{"formula": "MgPb₃Sn₂Se₆ (magnesium lead tin selenide)", "sg": "No. 156", "case": "shear strain of +3.6% between the [112̄0] and [11̄00] directions", "xc": "PET-OMAD-S (machine-learned potential)", "remark": "without LO-TO splitting", "maximum zone-center phonon frequency (no LO-TO splitting) [1/cm]": 238}
{"formula": "antimony(III) bromide", "sg": "No. 2", "case": "at 4 GPa", "xc": "r²SCAN+D3(BJ)", "remark": "without LO-TO splitting", "maximum zone-center phonon frequency (no LO-TO splitting) [1/cm]": 209}
{"formula": "Rh2PtNiAl4", "sg": "R-3m", "case": "+4.5% shear strain between [1-100] and [0001]", "xc": "r²SCAN", "remark": "without LO-TO splitting", "maximum zone-center phonon frequency (no LO-TO splitting) [1/cm]": 349}
{"formula": "Heusler InPd₂Sc", "case": "fixed TiPd₂In cell", "xc": "HSE06", "remark": "without LO-TO splitting", "maximum zone-center phonon frequency (no LO-TO splitting) [1/cm]": 239}
{"formula": "SiGe", "sg": "No. 69", "case": "at 2 GPa", "xc": "PET-OMAD-S (machine-learned potential)", "remark": "without LO-TO splitting", "maximum zone-center phonon frequency (no LO-TO splitting) [1/cm]": 502, "measured": "Si0.5Ge0.5 (diamond-type random alloy, Fd-3m): highest zone-centre phonon 490 cm⁻¹ (film, 300 K, Raman scattering)"}
{"formula": "Hg2Zn2STe3", "sg": "Pm", "xc": "SOGGA", "remark": "without LO-TO splitting", "maximum zone-center phonon frequency (no LO-TO splitting) [1/cm]": 246}
{"formula": "LaAs₂O₄I", "sg": "No. 123", "xc": "GGA-PBEsol", "remark": "without LO-TO splitting", "maximum zone-center phonon frequency (no LO-TO splitting) [1/cm]": 515}
{"formula": "intermetallic Ba₂CaAl", "sg": "No. 99", "xc": "MACE-MPA-0 (machine-learned potential)", "remark": "without LO-TO splitting", "maximum zone-center phonon frequency (no LO-TO splitting) [1/cm]": 178}
{"formula": "YbIn₂Sb₂ (ytterbium indium antimonide)", "sg": "No. 164", "case": "fixed YbCd₂Sb₂ cell", "xc": "r²SCAN", "remark": "without LO-TO splitting", "maximum zone-center phonon frequency (no LO-TO splitting) [1/cm]": 142}
{"formula": "GaAlP₂ (gallium aluminum phosphide)", "sg": "No. 160", "case": "(0001) plane strained biaxially by -0.75%", "xc": "GGA-PBEsol", "remark": "without LO-TO splitting", "maximum zone-center phonon frequency (no LO-TO splitting) [1/cm]": 446}
{"formula": "PtTe₅ (platinum telluride)", "sg": "No. 10", "case": "shear strain of +1.12% between the [010] and [100] directions", "xc": "HSE06", "remark": "without LO-TO splitting", "maximum zone-center phonon frequency (no LO-TO splitting) [1/cm]": 173}
{"formula": "intermetallic NiAgIn₄", "sg": "No. 123", "xc": "PET-OMat-S (machine-learned potential)", "remark": "without LO-TO splitting", "maximum zone-center phonon frequency (no LO-TO splitting) [1/cm]": 172}